## triclinic As1 Ga5 In2 P6 (No. 1)
LDA results
theoretical widest DOS gap near the Fermi level E<sub>F</sub>: 0.816 eV
theoretical energy of the lowest unoccupied state relative to the highest occupied state: 0.816 eV

## InAlGa6Sb8 (Fmm2), far pair
HSE results
theoretical widest DOS gap near the Fermi level E<sub>F</sub>: 0.781 eV
theoretical energy of the lowest unoccupied state relative to the highest occupied state: 0.781 eV
pair interaction energy (negative = attractive): 0.000 eV

## monoclinic SnGe<sub>3</sub> (tin germanide) (No. 12)
r2SCANh results
theoretical widest DOS gap near the Fermi level E<sub>F</sub>: 0.238 eV
theoretical energy of the lowest unoccupied state relative to the highest occupied state: 0.238 eV

## orthorhombic molybdenum trioxide (No. 52), chlorine substituting for oxygen (ClO) (next to 1 Mo), on 1 of 24 sublattice sites
vdW-DF3-opt1 results
theoretical widest DOS gap near the Fermi level E<sub>F</sub>: 1.481 eV
theoretical energy of the lowest unoccupied state relative to the highest occupied state: 0.000 eV
lab value: undoped MoO3 (α, orthorhombic): band gap = 3.0 eV (bulk, approximate value)

## K2NaYI6 (#146)
HSE results
theoretical widest DOS gap near the Fermi level E<sub>F</sub>: 4.540 eV
theoretical energy of the lowest unoccupied state relative to the highest occupied state: 4.540 eV

## monoclinic Ga4 Se3 Te1 (No. 11), neutral gallium vacancy (VGa) (site 1 of 4), 32 atoms/cell
HSE06+D3(BJ) results
theoretical widest DOS gap near the Fermi level E<sub>F</sub>: 1.345 eV
theoretical energy of the lowest unoccupied state relative to the highest occupied state: 0.000 eV

## monoclinic indium niobate, palladium substituting for indium (PdIn), on 1 of 4 sublattice sites
GGA-PBEsol results
remark: doubtful
theoretical widest DOS gap near the Fermi level E<sub>F</sub>: 0.943 eV

## Na2Ti6O13 (C2/m)
DD-PBE0 results
theoretical widest DOS gap near the Fermi level E<sub>F</sub>: 5.004 eV
theoretical energy of the lowest unoccupied state relative to the highest occupied state: 5.004 eV
lab value: band gap = 3.5 eV (powder)

## orthorhombic Cl1 I3 In4 (No. 65), neutral iodine-on-chlorine antisite (ICl), 32 atoms/cell
r2SCAN+rVV10 results
remark: doubtful: the cell's symmetry or starting geometry may have kept it from a lower structure
theoretical widest DOS gap near the Fermi level E<sub>F</sub>: 0.895 eV
theoretical energy of the lowest unoccupied state relative to the highest occupied state: 0.895 eV

## gurimite (barium orthovanadate), zirconium substituting for vanadium (Zr<sub>V</sub>), on 1 of 4 sublattice sites
HSE results
theoretical widest DOS gap near the Fermi level E<sub>F</sub>: 3.171 eV
theoretical energy of the lowest unoccupied state relative to the highest occupied state: 1.770 eV
cell spin magnetic moment: 1 μB
highest spin magnetic moment among all atomic sites: 0.443 μB
lab value: undoped Ba3V2O8 (R-3m): band gap = 3.57 eV (powder, UV-vis diffuse reflectance)

## monoclinic Ga5 P4 Sb1 (No. 8), lead substituting for gallium (PbGa) (site 3 of 5), on 1 of 15 sublattice sites
HSE results
theoretical widest DOS gap near the Fermi level E<sub>F</sub>: 0.679 eV
theoretical energy of the lowest unoccupied state relative to the highest occupied state: 0.000 eV

## InAlSe<sub>3</sub> (indium aluminum selenide), sheet
HSEsol results
theoretical widest DOS gap near the Fermi level E<sub>F</sub>: 1.794 eV
theoretical energy of the lowest unoccupied state relative to the highest occupied state: 1.794 eV

## cubic barium stannate (No. 221), platinum substituting for tin (PtSn), on 1 of 7 sublattice sites
vdW-DF results
theoretical widest DOS gap near the Fermi level E<sub>F</sub>: 0.715 eV
theoretical energy of the lowest unoccupied state relative to the highest occupied state: 0.715 eV
lab value: undoped BaSnO3 (cubic perovskite, Pm-3m): band gap = 2.95 eV (single crystal, optical transmission)

## orthorhombic Ca1 N4 Sc2 Si1 (No. 63), neutral nitrogen vacancy (VN) (next to 4 Sc), 48 atoms/cell
optB86b-vdW results
theoretical widest DOS gap near the Fermi level E<sub>F</sub>: 0.851 eV
theoretical energy of the lowest unoccupied state relative to the highest occupied state: 0.000 eV

## HCrO2 (Cc)
HSE results
theoretical widest DOS gap near the Fermi level E<sub>F</sub>: 4.568 eV
theoretical energy of the lowest unoccupied state relative to the highest occupied state: 4.568 eV
highest spin magnetic moment among all atomic sites: 2.584 μB
lab value: HCrO2 (phase not stated): optical gap = 3.0 eV (n-type inner layer of passive film on Cr, pH 8.5 buffer, photocurrent spectroscopy)

## glaserite-type Rb<sub>3</sub>NaRu<sub>2</sub>O<sub>8</sub>, neutral native rubidium interstitial (Rb<sub>i</sub>), 28 atoms/cell
B3PW91 results
remark: doubtful: the run may have ended in a false, metastable or unconverged electronic or spin state
theoretical widest DOS gap near the Fermi level E<sub>F</sub>: 0.564 eV
theoretical energy of the lowest unoccupied state relative to the highest occupied state: 0.226 eV
cell spin magnetic moment: 1 μB
highest spin magnetic moment among all atomic sites: 0.308 μB

## cubic Rb<sub>2</sub>CaCdF<sub>6</sub> (rubidium calcium cadmium fluoride) (No. 225), neutral native calcium interstitial (Ca<sub>i</sub>), 40 atoms/cell
HSE results
theoretical widest DOS gap near the Fermi level E<sub>F</sub>: 5.879 eV
theoretical energy of the lowest unoccupied state relative to the highest occupied state: 0.519 eV
cell spin magnetic moment: 0.000 μB
highest spin magnetic moment among all atomic sites: 0.000 μB

## rhombohedral K<sub>2</sub>PbCr<sub>2</sub>O<sub>8</sub> (potassium lead chromium oxide) (No. 166), neutral lead-on-chromium antisite (PbCr), 26 atoms/cell
GGA-PBEsol results
remark: doubtful: the cell's symmetry or starting geometry may have kept it from a lower structure
theoretical widest DOS gap near the Fermi level E<sub>F</sub>: 1.405 eV
theoretical energy of the lowest unoccupied state relative to the highest occupied state: 0.000 eV

## tetragonal Cu4 La4 O4 S1 Se3 (No. 99), neutral selenium vacancy (VSe) (site 2 of 2), 32 atoms/cell
HISS results
theoretical widest DOS gap near the Fermi level E<sub>F</sub>: 2.186 eV
theoretical energy of the lowest unoccupied state relative to the highest occupied state: 2.186 eV

## LT-TiPtGe, sodium substituting for germanium (NaGe), on 1 of 8 sublattice sites
HSE results
remark: doubtful: the moment doesn't fit the electron count, so bands are partly filled on this k-mesh
theoretical widest DOS gap near the Fermi level E<sub>F</sub>: 0.451 eV
theoretical energy of the lowest unoccupied state relative to the highest occupied state: 0.000 eV
cell spin magnetic moment: 1.25 μB
highest spin magnetic moment among all atomic sites: 0.417 μB

## monoclinic strontium disulfide (No. 15), phosphorus substituting for sulfur (PS), on 1 of 16 sublattice sites
r2SCAN+rVV10 results
theoretical widest DOS gap near the Fermi level E<sub>F</sub>: 0.565 eV
theoretical energy of the lowest unoccupied state relative to the highest occupied state: 0.444 eV
lab value: SrS2 (C2/c): band gap = 2.47 eV (nanostructure, diffuse reflectance)

## tetragonal As1 H6 N1 O4 (No. 122)
AM05 results
theoretical widest DOS gap near the Fermi level E<sub>F</sub>: 4.610 eV
theoretical energy of the lowest unoccupied state relative to the highest occupied state: 4.610 eV

## cubic barium iron tantalate (No. 225), neutral iron vacancy (VFe), 40 atoms/cell
HISS results
remark: not the ground state; doubtful: the moment doesn't fit the electron count, so bands are partly filled on this k-mesh
theoretical widest DOS gap near the Fermi level E<sub>F</sub>: 2.491 eV
theoretical energy of the lowest unoccupied state relative to the highest occupied state: 0.000 eV
cell spin magnetic moment: 17.15 μB
highest spin magnetic moment among all atomic sites: 4.234 μB

## monoclinic Sc<sub>3</sub>InAl<sub>2</sub>N<sub>6</sub> (scandium indium aluminum nitride) (No. 12), neutral indium-on-scandium antisite (InSc) (site 2 of 2), 36 atoms/cell
GW (G₀W₀@r2SCAN) results
theoretical widest DOS gap near the Fermi level E<sub>F</sub>: 2.578 eV
theoretical energy of the lowest unoccupied state relative to the highest occupied state: 2.578 eV